DFT results

InGaS3 (space group R3c), (0001) in-plane biaxial strain of -3% by SevenNet-l3i5+D3(BJ) (machine-learned potential) -> strain energy Es 21.17 meV/atom, mean in-plane normal stress in the tension-positive convention -5.745 GPa
ZrTiN2 (space group P2/m) by DFT-r2SCAN -> average volume per atom 11 Å³/atom
Ti3InN4 (space group Pm-3m) by GFN1-xTB (tight binding) -> compression modulus 232 GPa
CdZnSe2 (space group P63mc), (0001) in-plane biaxial strain of +1.5% by Stillinger-Weber (force field) (remark: without LO-TO splitting) -> highest Γ-point phonon frequency 312 cm^-1
AlInB2Sb4 (space group P-4m2), (110) in-plane biaxial strain of +1% by revPBE -> average DOS within approximately ±0.4 eV of the Fermi level 0.111 states/eV per atom
Ti2VC3 (space group Immm), (100) in-plane biaxial strain of +0.5% by PET-OMAD-S (machine-learned potential) -> strain energy Es 0.693 meV/atom, mean in-plane normal stress in the tension-positive convention 2.405 GPa
ZrGeO4 (space group P2/c) by rigid-ion Morse (force field) -> compression modulus 205 GPa [experiment: ZrGeO4 (I41/a): bulk modulus = 238 GPa (high-pressure angle-dispersive powder X-ray diffraction)]
4H-ZnSe (space group P63mc) by DFT-PBEsol (remark: doubtful: it includes the strain energy of another functional's geometry) -> ΔHf -0.6 eV/atom [experiment: ZnSe (F-43m): formation enthalpy = -163 kJ/mol (298 K)]
SrHgPI (space group Pmm2) by DFT-PBE (remark: doubtful) -> conduction-band effective mass 0.32 m_e
Pb2SnTi3O9 (space group P4/mmm), under 4 GPa pressure by DFT-PBE -> average volume per atom 12 Å³/atom
CrFeP2O8 (space group P21/m) by PBE+U -> average volume per atom 12 Å³/atom
ZrS2 (space group Pca21) by DFT-PBE -> conduction-band effective mass 0.82 m_e
Zr2WVSe8, 2D slab by DFT-PBEsol -> average nearest-neighbor distance ⟨dNN⟩ 2.554 angstrom, out-of-plane distance between the outermost atoms 3.310 angstrom, lattice parameter a 6.063 angstrom, b 7.010 angstrom, mean V-site bond distance (CN = 6) 2.525 angstrom
SiGe (space group R3m), (0001) in-plane biaxial strain of +1% by DFT-PBE (remark: without LO-TO splitting) -> highest Γ-point phonon frequency 438 cm^-1 [experiment: Si0.5Ge0.5 (diamond-type random alloy, Fd-3m): highest zone-centre phonon = 490 cm⁻¹ (film, 300 K, Raman scattering)]
NbZrO4 (space group P-4m2) by MACE-MPA-0 (machine-learned potential) (remark: without LO-TO splitting) -> highest Γ-point phonon frequency 566 cm^-1
Ge2PBr, 2D slab by DFT-PBEsol -> lowest Γ-point phonon frequency excluding acoustic modes (imaginary reported as negative) 43.10 cm^-1
LiBSe2 (space group P3m1) by SevenNet-l3i5 (machine-learned potential) -> average volume per atom 18 Å³/atom
AuCu3-type YSn3 (space group Pm-3m), same cell size and shape as YPb3 by DFT (LDA) -> theoretical Eg 0.0 eV
Ga6AlAs6Sb (space group Cm), (001) in-plane biaxial strain of +0.8% by DFT-PBEsol -> lattice parameter a 13.59 angstrom, b 4.104 angstrom, lattice parameter c 12.12 angstrom, crystal density 5.019 g/cc, average nearest-neighbor distance ⟨dNN⟩ 2.479 angstrom, min. Ga–1NN distance 2.464 angstrom
MoCo9 (space group P-6m2) by revPBE -> magnetization M 1.3 μB/atom
TaZn2 (space group Cmmm) by PET-OMat-S (machine-learned potential) -> average volume per atom 16 Å³/atom
Ru2GeSi (space group Pmc21) by DFT-r2SCAN (remark: doubtful: it includes the strain energy of another functional's geometry) -> ΔHf -0.4 eV/atom
Ga3AlSb2As2 (space group Pmm2) by DFT-r2SCAN -> longest center-to-vertex distance in the Al coordination polyhedron 2.634 angstrom
Cd3Zn3S5Te (space group P3m1) by PET-OMAD-S (machine-learned potential) (remark: without LO-TO splitting) -> highest Γ-point phonon frequency 330 cm^-1